{"formula": "diamond-cubic Ge", "sg": "Fd-3m", "observed": "highest zone-centre phonon 300.7 cm⁻¹ (diamond, single crystal, 298 K, Raman scattering)", "xc": "LAK", "remark": "without LO-TO splitting", "highest Γ-point phonon frequency [cm^-1]": 298}
{"formula": "beta-sodium disulfide", "observed": "formation enthalpy -398 kJ/mol (powder, 298.15 K, experimental value quoted from the National Bureau of Standards tables)", "xc": "PBE", "formation energy per atom [eV per atom]": -0.84}
{"formula": "spinel FeV2O4", "observed": "volume 10.79 Å³/atom (diffraction)", "xc": "RPBE", "V/N [A^3/atom]": 10.9}
{"formula": "Nb4AlC3", "sg": "P63/mmc", "xc": "LAK", "C33 [GPa]": 355, "C44 [GPa]": 164, "C66 [GPa]": 153}
{"formula": "perovskite samarium scandate", "xc": "rVV10", "C33 [GPa]": 276, "C44 [GPa]": 83.3, "C66 [GPa]": 101}
{"formula": "NaCl-type sodium bromide", "observed": "volume 26.65 Å³/atom (305 K, diffraction)", "xc": "vdW-DF2", "V/N [A^3/atom]": 27.6}
{"formula": "pyrochlore Y2Ti2O7", "sg": "Fd-3m", "xc": "r2SCAN", "remark": "the highest of several", "ν_LO(Γ) [cm^-1]": 732}
{"formula": "Na3AlF6 (sodium hexafluoroaluminate)", "sg": "P21/c", "observed": "formation enthalpy -3297 kJ/mol (cryolite, monoclinic, 298 K)", "xc": "r²SCANh", "formation energy per atom [eV per atom]": -3.44}
{"formula": "RbInS2", "sg": "C2/c", "observed": "a = 11.065, b = 11.064, c = 15.58 Å (single crystal, 153 K, single-crystal X-ray diffraction, on the paper's own axes)", "xc": "r2SCAN", "a-axis length [Å]": 11.181, "lattice constant b [Å]": 11.181, "cell parameter along the c axis [Å]": 15.715, "β angle [°]": 100.26}
{"formula": "antifluorite magnesium germanide", "case": "using the r2SCAN-rVV10 relaxed structure", "observed": "refractive index 3.9 (at 550 nm, approximate value)", "xc": "r2SCAN", "remark": "of the electrons alone, at long wavelengths", "refraction index": 3.60, "birefringence": 0.000}
{"formula": "ferruccite (sodium tetrafluoroborate)", "observed": "volume 12.11 Å³/atom (diffraction)", "xc": "HSE06+D3", "V/N [A^3/atom]": 11.7}
{"formula": "ThMn12-type titanium beryllide", "observed": "shear modulus 127 GPa (ceramic, ultrasonic velocity), Young's modulus 282 GPa (D2b), Poisson's ratio 0.099 (D2b)", "xc": "optB86b-vdW", "isotropic modulus of rigidity [GPa]": 135, "tensile modulus (isotropic) [GPa]": 299, "ν (polycrystalline)": 0.107, "C11 [GPa]": 353, "C12 [GPa]": 0.2, "C13 [GPa]": 33.2}
{"formula": "chalcopyrite CuGaTe2", "sg": "I-42d", "observed": "Young's modulus 60.4 GPa (chalcopyrite, ultrasound)", "xc": "HSE06", "isotropic modulus of rigidity [GPa]": 27.0, "tensile modulus (isotropic) [GPa]": 69.1, "ν (polycrystalline)": 0.277, "C11 [GPa]": 74.9, "C12 [GPa]": 39.2, "C13 [GPa]": 40.1}
{"formula": "ZnWO4", "sg": "P2/c", "xc": "optB88-vdW", "longitudinal acoustic velocity (v_L) [km s⁻¹]": 5.30, "shear wave velocity [km s⁻¹]": 2.59, "T_D [K]": 383}
{"formula": "RbTiO(PO4) (rubidium titanyl phosphate)", "sg": "Pna21", "xc": "LDA", "isotropic modulus of rigidity [GPa]": 57.6, "tensile modulus (isotropic) [GPa]": 143, "ν (polycrystalline)": 0.243, "C11 [GPa]": 177, "C12 [GPa]": 43.8, "C13 [GPa]": 49.9}
{"formula": "C15 ScIr2", "sg": "Fd-3m", "observed": "formation enthalpy -199 kJ/mol (by direct synthesis calorimetry)", "xc": "optB86b-vdW", "formation energy per atom [eV per atom]": -0.74}
{"formula": "CsCeCdSe3", "sg": "Cmcm", "xc": "r²SCAN0", "formation energy per atom [eV per atom]": -1.79}
{"formula": "L12 Zr3Al", "xc": "r²SCAN+rVV10", "atomisation energy per atom [eV per atom]": 5.73}
{"formula": "LiBH4", "sg": "Pnma", "xc": "SCAN", "V/N [A^3/atom]": 8.5}
{"formula": "La4Cu6MnS10", "sg": "P-1", "xc": "B3LYP", "formation energy per atom [eV per atom]": -1.45}
{"formula": "CrP4", "sg": "C2/c", "xc": "r²SCAN+D4", "calculated energy band gap [eV]": 0.11}
{"formula": "fluorite thorium dioxide", "observed": "formation enthalpy -1226.4 kJ/mol (fluorite, 298 K, combustion calorimetry)", "xc": "LAK", "formation energy per atom [eV per atom]": -4.25}
{"formula": "Pd2Al", "sg": "Pnma", "xc": "revTPSS", "V/N [A^3/atom]": 14.2}
{"formula": "scheelite-type strontium molybdate", "sg": "I41/a", "xc": "revPBE+D3", "highest Γ-point phonon frequency including LO-TO splitting [cm^-1]": 892}